First-principles data

crystal; symmetry; system; theory; remark; V/N [Å³ per atom]; measured
SnSi3CGe3; Cm; +0.75% uniaxial strain along [010]; PET-MAD-S 1.6 (machine-learned potential); -; 19.5; -
V2TaTiC4; P2/c, No. 13; -; GFN1-xTB (tight binding); doubtful: it relaxed to a cell whose proportions differ from the given one's by over 8%; 8.3; -
Al2NP; P-6m2, No. 187; -; optB88-vdW; -; 20.7; -
rock-salt ZrN; Fm-3m; -; DFT (PBE); -; 12.3; volume 11.99 Å³/atom (diffraction)
SrAl4; I4/mmm, No. 139; +1.5% strain applied along the [001] axis; PET-MAD-S 1.6 (machine-learned potential); -; 22.3; -
cubic KCdF3; Pm-3m, No. 221; -; DFT (PBEsol); -; 16.9; KCdF3 (Pnma): volume 16.13 Å³/atom (diffraction)
CoNi2Cu; C2/m, No. 12; -2% isotropic strain within the (001) plane; DFT (PBEsol); -; 10.4; -
MoFePt2; Pmmm, No. 47; -; DFT (PBEsol); -; 14.1; -
CsKZnSe2; P-4m2, No. 115; -; DFT (PBEsol); -; 31.1; -
Pt2CuAl; P4/mmm, No. 123; -1.5% strain applied along the [110] axis; DFT (PBEsol); -; 13.6; -
Sc3Y2AlN6; P3m1, No. 156; -; PET-MAD-S 1.6 (machine-learned potential); -; 14.3; -
ordered PtGe0.25Si0.75; Pm, No. 6; -1% strain applied along the [100] axis; DFT-LDA; -; 15.0; -